Q: What does PET-OMAD-S (machine-learned potential) give for zinc-blende AlP (F-43m)?
A: The lattice thermal conductivity (κ_xx + κ_yy + κ_zz)/3 at 300 K is 85.97 W/(m·K) and the mean phonon thermal conductivity κ_ph at 300 K, excluding phonon-isotope scattering is 85.97 W/(m·K).
In experiments on it, the thermal conductivity is 0.9 W/(cm K) (zincblende).

Q: What does PET-OMAD-S (machine-learned potential) give for delafossite CuAlO2 (R-3m) (+0.75% uniaxial strain parallel to [11-20])?
A: The lattice thermal conductivity (κ_xx + κ_yy + κ_zz)/3 at 300 K is 44.54 W/(m·K), the 300 K lattice thermal conductivity (LTC) transverse to the c axis is 41.32 W/(m·K), the κ_L along the c axis at 300 K is 50.99 W/(m·K) and the mean phonon thermal conductivity κ_ph at 300 K, excluding phonon-isotope scattering is 45.07 W/(m·K).
Experimentally, unstrained CuAlO2 (delafossite, R-3m) has a thermal conductivity of 3.5 W/(m K) (298 K) and a thermal conductivity of 3.5 W/(m K) (298 K, bulk material).

Task: estimate the PET-OMAD-S+D3(BJ) (machine-learned potential) result for B2AsSb (P-4m2) ((001) in-plane biaxial strain of -0.75%).
Answer: lattice thermal conductivity (κ_xx + κ_yy + κ_zz)/3 at 300 K 183.6 W/(m·K), 300 K lattice thermal conductivity (LTC) transverse to the c axis 204.3 W/(m·K), κ_L along the c axis at 300 K 142.2 W/(m·K) and mean phonon thermal conductivity κ_ph at 300 K, excluding phonon-isotope scattering 206.2 W/(m·K)

Q: What does PET-OMat-S (machine-learned potential) give for CaF2 (Fm-3m) ((001) in-plane biaxial strain of +3%)?
A: The lattice thermal conductivity (κ_xx + κ_yy + κ_zz)/3 at 300 K is 3.656 W/(m·K), the 300 K lattice thermal conductivity (LTC) transverse to the c axis is 3.584 W/(m·K), the κ_L along the c axis at 300 K is 3.799 W/(m·K) and the mean phonon thermal conductivity κ_ph at 300 K, excluding phonon-isotope scattering is 3.661 W/(m·K).
When unstrained CaF2 (Fm-3m) is measured, the thermal conductivity is 10 W/(m K) (295 K) and the thermal conductivity is 10.1 W/(m K) (300 K). When unstrained CaF2 (fluorite, Fm-3m) is measured, the thermal conductivity is 9.71 W/(m K).

Q: What does PET-OMat-S+D3(BJ) (machine-learned potential) give for BaCu2S2 (I4/mmm) ((001) in-plane biaxial strain of +1%)?
A: The lattice thermal conductivity (κ_xx + κ_yy + κ_zz)/3 at 300 K is 1.726 W/(m·K), the 300 K lattice thermal conductivity (LTC) transverse to the c axis is 1.793 W/(m·K), the κ_L along the c axis at 300 K is 1.593 W/(m·K) and the mean phonon thermal conductivity κ_ph at 300 K, excluding phonon-isotope scattering is 1.731 W/(m·K).
Measurements on unstrained BaCu2S2 (I4/mmm) find a thermal conductivity of 0.6 W/(m K) (polycrystal, 295 K, total thermal conductivity) and a thermal conductivity of 0.86 W/(m K) (polycrystal, 295 K, laser flash).

Q: What does PET-OMat-S+D3(BJ) (machine-learned potential) give for ordered Sc0.5Al0.5N (P3m1)?
A: The lattice thermal conductivity (κ_xx + κ_yy + κ_zz)/3 at 300 K is 69.04 W/(m·K), the 300 K lattice thermal conductivity (LTC) transverse to the c axis is 73.54 W/(m·K), the κ_L along the c axis at 300 K is 60.05 W/(m·K) and the mean phonon thermal conductivity κ_ph at 300 K, excluding phonon-isotope scattering is 69.08 W/(m·K).

Q: What does DFT-PBEsol give for cubic CdTe (-1% uniaxial strain parallel to [111]) (remark: doubtful)?
A: The lattice thermal conductivity (κ_xx + κ_yy + κ_zz)/3 at 300 K is 6.209 W/(m·K) and the mean phonon thermal conductivity κ_ph at 300 K, excluding phonon-isotope scattering is 6.365 W/(m·K).
In experiments on unstrained CdTe (F-43m), the thermal conductivity is 0.06 W/(cm K), or 6 W/(m K) (300 K).

Task: estimate the PET-OMat-S (machine-learned potential) result for ordered Ga0.5Al0.5P (P3m1).
Answer: lattice thermal conductivity (κ_xx + κ_yy + κ_zz)/3 at 300 K 47.48 W/(m·K), 300 K lattice thermal conductivity (LTC) transverse to the c axis 51.24 W/(m·K), κ_L along the c axis at 300 K 39.96 W/(m·K) and mean phonon thermal conductivity κ_ph at 300 K, excluding phonon-isotope scattering 48.47 W/(m·K)